Computed values

tetragonal Al5Ni2PtCo2 (P4/mmm) was studied in GGA-PBEsol, where its DOS within ~0.4 eV of EF equals 0.469 states/eV per atom and its configurational energy relative to the ordered P4mm structure containing 9% unlike pairs equals 1.090 meV per atom.
As measured, unstrained MnCo2Ge (L21 Heusler, Fm-3m) has a band gap of 0 eV (metallic, no gap). MnCo2Ge (Fm-3m) (-1.5% biaxial strain in the (001) plane) was studied in HSE, where its calculated VBM–CBM gap equals 0.00 eV.